DFT results

DSH predicts that KLiS [P-6m2] has a calculated minimum direct band gap of 4.758 eV. HSE06 predicts that AlB2N2P [I-4m2] (+3% uniaxial strain along [001], other dimensions held) has a calculated bandgap energy of 2.2 eV. GFN1-xTB (tight binding) predicts that open-framework Si (Si24) (-1% biaxial strain in the (010) plane) (remark: without LO-TO splitting) has a top zone-centre optical mode of 490 1/cm. Experimentally, unstrained Si (diamond cubic, Fd-3m) has a highest zone-centre phonon of 520 cm⁻¹ (single crystal, micro-Raman). r²SCAN+D4 gives tetragonal Sr$_2$OPo [P4/nmm] (remark: without LO-TO splitting) a top zone-centre optical mode of 387 1/cm. PET-OMat-S (machine-learned potential) predicts that rhombohedral B$_2$PSb [R3m] (+4.5% biaxial strain in the (11-20) plane) has a volume per atom of 16 A^3/atom. PBEsol gives Na6OSe2 [P-3m1] a static dielectric constant of 15. PBEsol predicts that hexagonal LaCuSi [P$\bar{6}$m2] has an in-plane ρλ product of 19.52 10⁻¹⁶ Ω m² and a (ρλ)_c of 33.58 10⁻¹⁶ Ω m². PBEsol gives tetragonal CeScSi [I4/mmm] (-3% biaxial strain in the (001) plane) a volume per atom of 22 A^3/atom. As measured, unstrained CeScSi (I4/mmm) has a volume of 24.26 Å³/atom (diffraction). r2SCAN gives hexagonal NiGeN$_2$ [P6$_3$/mmc] (remark: without LO-TO splitting) a top zone-centre optical mode of 718 1/cm. RS-DDH predicts that YSc2In2N5 [I4/mmm] has a calculated minimum direct band gap of 1.461 eV. HSE06 predicts that Co4Hf3V [Im-3m] has an energy of mixing ΔE$_{mix}$ (reference states: CoV and CoHf, both in space group Pm$\bar{3}$m) of 13.29 meV atom⁻¹, a Poisson's ratio (Voigt–Reuss–Hill average) of 0.234, a speed of sound (longitudinal, polycrystalline) of 4.830 km/s, a polycrystalline shear wave velocity of 2.846 km/s and a θ$_D$ from elastic constants of 376.8 K. PBEsol gives L12 ZrAl$_3$ [Pm$\bar{3}$m] a heat of formation of -0.5 eV/atom. In the lab, ZrAl3 (D023 tetragonal (tI16), I4/mmm) shows a formation enthalpy of -206.4 kJ/mol (298 K, solution calorimetry in liquid Al). HSE06 predicts that orthorhombic Ga$_2$NP [Pmn2$_1$] has a calculated bandgap energy of 0.3 eV. r²SCAN+SOC gives Pd2CuSn4 [R-3m] (remark: doubtful) an electronic DOS in a window of about ±0.2 eV centered on the Fermi energy of 0.349 states/eV per atom. LDA (VWN) predicts that hexagonal KAgF$_2$ [P6$_3$/mmc] has a calculated minimum direct band gap of 1.824 eV. r²SCAN+D3(BJ) gives rhombohedral Lu$_2$PbBr$_2$ [R$\bar{3}$m] a mass density of 7.972 g/cc, a mean NN distance of 2.939 Å, a lattice parameter a of 4.207 Å, a lattice constant c of 29.23 Å and a mean distance between the bromine site and the 3 closest atoms of 2.934 Å. r2SCAN gives Fe2BC [Amm2] a mass density of 6.708 g/cc, a mean NN distance of 1.915 Å, a lattice parameter a of 2.769 Å, a lattice constant b of 3.152 Å, a lattice constant c of 7.628 Å and a mean distance between the iron site and the 7 closest atoms of 2.230 Å. HSE06 predicts that rhombohedral Sc$_2$In$_2$BN$_5$ [R3m] has a heat of formation of -0.3 eV/atom. r2SCAN gives rhombohedral MgPb$_3$SnTe$_5$ [R3m] a calculated bandgap energy of 0.7 eV. LDA gives CsCdAs [C2/m] (remark: doubtful) a direction-averaged hole mass m$_h$ (harmonic mean) of 0.281 m_0. PET-OMAD-S (machine-learned potential) gives orthorhombic TaNbAsN [Pmm2] an isotropic shear modulus μ (Hill approximation) of 126.5 GPa, a VRH-averaged elastic modulus E of 321.4 GPa, a Poisson's ratio (Voigt–Reuss–Hill average) of 0.270, a speed of sound (longitudinal, polycrystalline) of 6.096 km/s, a polycrystalline shear wave velocity of 3.422 km/s and a θ$_D$ from elastic constants of 471.1 K. HSE12s gives tetragonal Sn$_3$HfO$_8$ [P$\bar{4}$m2] (at 2.5 GPa) a calculated minimum direct band gap of 4.982 eV. HSE06 predicts that monoclinic InHgBi$_2$Sb$_2$ [Pm] has a calculated bandgap energy of 0.0 eV. AM05 gives L12 CrNi3 [Pm-3m] (-1% uniaxial strain along [001]) a magnetic moment per atom of 0.5 Bohr magnetons per atom. HSE06 predicts that TiZr2S3Se3 [P3m1] (remark: doubtful: it includes the strain energy of another functional's geometry) has a heat of formation of -1.5 eV/atom. r2SCAN gives trigonal SnSi$_5$C$_6$ [P3m1] (-0.8% biaxial strain in the (0001) plane) a volume per atom of 11 A^3/atom. r²SCAN+D3(BJ)+SOC predicts that orthorhombic NbRuN$_2$ [Pmc2$_1$] has a volume per atom of 12 A^3/atom. LDA predicts that cubic ScAgCuIn [F$\bar{4}$3m] (+2% biaxial strain in the (001) plane, other dimensions held) has an electronic DOS in a window of about ±0.2 eV centered on the Fermi energy of 0.412 states/eV per atom and an average Fermi velocity of 5.855 10⁵ m/s. PBEsol+SOC gives monoclinic CrCuSe$_4$ [P2/m] (on the lattice of CrAuSe4) an electronic DOS in a window of about ±0.4 eV centered on the Fermi energy of 0.364 states/eV per atom, a largest atomic spin magnetic moment of 2.834 μB and a maximum absolute local orbital moment of 0.017 μB. SevenNet-l3i5 (machine-learned potential) gives Ba2ScZrO6 [Fm-3m] an isotropic shear modulus μ (Hill approximation) of 64.41 GPa, a VRH-averaged elastic modulus E of 166.3 GPa, a single-crystal elastic constant C11 of 235.6 GPa, a single-crystal elastic constant C12 of 80.89 GPa, a single-crystal elastic constant C44 of 56.98 GPa and a Poisson's ratio (Voigt–Reuss–Hill average) of 0.291. PET-OMAD-S (machine-learned potential) gives rhombohedral InGeTe$_2$ [R$\bar{3}$m] (+1.5% biaxial strain in the (0001) plane) (remark: without LO-TO splitting) a top zone-centre optical mode of 145 1/cm. r2SCAN gives Pt2B [P63/mmc] (+0.75% biaxial strain in the (0001) plane) a lattice parameter a of 2.948 Å, a lattice constant c of 10.28 Å, a mass density of 17.22 g/cc, a mean NN distance of 2.188 Å, a shortest center-to-vertex distance in the B coordination polyhedron of 2.188 Å and a longest center-to-vertex distance in the B coordination polyhedron of 2.188 Å.